{"formula": "monoclinic K6Si2O7", "sg": "P2_1/c", "xc": "r2SCAN+rVV10", "volume [Å³/atom]": 16.6, "experimental value": "volume = 17.05 Å³/atom (diffraction)"}